First-principles data

We ran PET-OMat-S (machine-learned potential) on V6Na3N11 [P4bm] (-1% uniaxial strain along [100]) and found that its V/N is 14.3 Å3/atom.

We ran rev-vdW-DF2 on AgAl [P-3m1] and found that its V/N is 16.8 Å3/atom. When AgAl (R-3m) is measured, the volume is 17.18 Å³/atom (diffraction).